BaYCuS<sub>3</sub> in Cmcm was studied in an independent-particle absorption spectrum (r2SCAN, shifted to HSE06's gap), where its independent-particle electronic dielectric constant equals 5.77, its long-wavelength birefringence in the independent-particle approximation equals 0.074, its static refractive index in the independent-particle approximation equals 2.40, its variation of the optical absorption onset with polarisation equals 0.47 eV and its theoretical absorption onset relative to the band gap equals 0.64 eV.

Within r2SCAN meta-GGA, LiPd2Be in Fm-3m is found to have a room-temperature resistivity of 4.4 μΩ·cm.

Within r2SCAN meta-GGA, Li<sub>2</sub>ZnGeO<sub>4</sub> in Pc is found to have a ΔE<sub>f</sub> of -2.04 eV atom⁻¹.

Tl<sub>4</sub>V<sub>2</sub>O<sub>7</sub> in R-3m was studied in r2SCAN+rVV10, where its theoretical minimum direct band gap equals 2.67 eV.

SrV<sub>2</sub>O<sub>6</sub> in C2/m was studied in r2SCAN+rVV10, where its pressure derivative of the average refractive index (dn/dP) equals 37.59 10⁻³ per GPa, its maximum acousto-optic figure of merit M<sub>2</sub> for longitudinal waves equals 69.95 10⁻¹⁵ s³/kg and its Brillouin figure (n⁷p²/ρv)_max equals 782.4 10⁻⁹ m² s/kg.

Within r2SCAN meta-GGA, Sc<sub>3</sub>Rh<sub>4</sub>In in Im-3m is found to have an energy relative to the most stable decomposition products of -7 meV/atom and a total density of states (TDOS) at E<sub>F</sub> of 0.23 per eV per atom.

Rb<sub>2</sub>NiF<sub>5</sub> in P4/mmm was studied in r2SCAN+U, where its lowest zone-center optical mode frequency found in either magnetic configuration equals 73 cm⁻¹ and its spin-induced phonon frequency shift at the Gamma point equals 37 cm⁻¹.

InZrCl<sub>4</sub>F in C2/m was studied in an independent-particle absorption spectrum (r2SCAN+rVV10, shifted to G0W0's gap), where its Abbe number V<sub>d</sub> equals 29.0, its variation of the optical absorption onset with polarisation equals 0.27 eV, its linear absorption coefficient at a wavelength of 230 nm equals 27.43 per μm, its double refraction for 230 nm light equals 0.742, its index of refraction at 230 nm equals 1.89 and its theoretical absorption onset relative to the band gap equals 0.40 eV.

TlAgTiTe<sub>3</sub> in P2<sub>1</sub>/m was studied in HSE06 hybrid DFT, where its theoretical minimum direct band gap equals 0.67 eV.

Within HSE06 hybrid DFT, Pd2OCl2 in I41/amd is found to have a theoretical minimum direct band gap of 2.76 eV.

Zn<sub>2</sub>TeSe in R3m was studied in r2SCAN+rVV10, where its static ε<sub>r</sub> equals 10.1.

Within PBEsol, Reuss's bound at 300 K, PuCr<sub>2</sub>B<sub>6</sub> in Immm is found to have a B<sub>R</sub> (300 K, PBEsol) of 241.7 GPa.

Within r2SCAN meta-GGA, MnNiAs<sub>2</sub> in P-3m1 is found to have a r.m.s. velocity on the Fermi surface of 5.09 10⁵ m/s.

Na<sub>2</sub>PdH<sub>2</sub> in I4/mmm was studied in HSE06 with spin-orbit coupling, where its HSE06+SOC band gap equals 0.00 eV, its E<sub>inv</sub> (HSE06, negative for inverted bands) equals 1.12 eV and its topological bandgap E<sub>g</sub>,topo (HSE06) equals 0.00 eV.

SrU<sub>2</sub>O<sub>7</sub> in R-3m was studied in r2SCAN meta-GGA, where its ΔE<sub>f</sub> equals -3.33 eV atom⁻¹.

Within r2SCAN meta-GGA, ZrAl<sub>3</sub>SiC<sub>4</sub> in P3m1 is found to have a density of 4.03 g/cm³, an energy relative to the most stable decomposition products of 91 meV/atom, an atomisation energy per atom of 6.07 eV atom⁻¹ and a total density of states (TDOS) at E<sub>F</sub> of 0.11 per eV per atom.

Within r2SCAN+rVV10, HgZn<sub>3</sub>O<sub>4</sub> in P2<sub>1</sub> is found to have a theoretical minimum direct band gap of 0.91 eV.

Within HSE06 hybrid DFT, Ra<sub>2</sub>LaI<sub>2</sub>Br<sub>5</sub> in P2<sub>1</sub>/m is found to have a theoretical minimum direct band gap of 4.29 eV.

Within HSE06+D3, LiInS<sub>2</sub> in P-4m2 is found to have an average volume per atom of 21.5 Å³/atom. In experiments on LiInS2 (Pna21), the volume is 22.43 Å³/atom (diffraction).

Within r2SCAN+rVV10, Li4Ge3Te6 in C2 is found to have a lowest optical phonon frequency at Γ of 21 cm⁻¹, a highest zone-centre phonon wavenumber with the longitudinal-optical (LO) correction of 312 cm⁻¹ and a mean polar phonon frequency of 38 cm⁻¹.

Ti<sub>2</sub>TcPd in Fm-3m was studied in PBEsol with the coupling to phonons, where its Sommerfeld constant γ equals 11.75 mJ/(mol K²).

Within r2SCAN+rVV10, Cu<sub>2</sub>ZrBr<sub>6</sub> in P-3 is found to have an average volume per atom of 26.8 Å³/atom.

Within r2SCAN meta-GGA, MgV<sub>3</sub>N<sub>4</sub> in R-3m is found to have a highest magnetic moment on any atom of 1.11 μ_B, a magnetization of 0.17 T and a spin polarization ratio at the Fermi energy (absolute value) of 23 %.

Sn6SiO8 in F-43m was studied in r2SCAN+rVV10, where its net magnetization equals 0.00 Bohr magnetons per atom.

Within r2SCAN+rVV10, KNaLuF<sub>5</sub> in P-1 is found to have a static ε<sub>r</sub> of 7.1.

Hf<sub>2</sub>NiP in P2<sub>1</sub>/m was studied in r2SCAN meta-GGA, where its density equals 11.53 g/cm³, its energy relative to the most stable decomposition products equals -54 meV/atom, its atomisation energy per atom equals 6.23 eV atom⁻¹ and its total density of states (TDOS) at E<sub>F</sub> equals 0.51 per eV per atom.

SrZnSb<sub>2</sub> in I4/mmm was studied in r2SCAN+rVV10, where its net magnetization equals 0.00 Bohr magnetons per atom.

Ba<sub>3</sub>Ti<sub>2</sub>O<sub>7</sub> in I4/mmm was studied in r2SCAN meta-GGA, where its average volume per atom equals 14.3 Å³/atom.

Within r2SCAN meta-GGA, bcc Be is found to have a ΔE<sub>f</sub> of 0.10 eV atom⁻¹.

Within r2SCAN with spin-orbit coupling, HfSnO3 in R3m is found to have a r2SCAN-calculated Rashba SOC parameter α of the VB edge of 0.16 eV Å and a valence-band-edge valley splitting calculated with r²SCAN of 0.000 meV.

HgGeSe<sub>3</sub> in C222 was studied in r2SCAN+rVV10, where its largest principal effective mass of holes equals 1.81 m_e, its separation ΔE between the top valence band and the next lower band at the hole band edge equals 0.30 eV, its smallest splitting between the lowest and next conduction bands near the conduction band minimum equals 0.98 eV and its smallest separation ΔE<sub>min</sub> to the next band for near-edge hole states equals 0.23 eV.

Ge<sub>2</sub>SiH in P-3 was studied in r2SCAN+rVV10, where its theoretical minimum direct band gap equals 0.75 eV.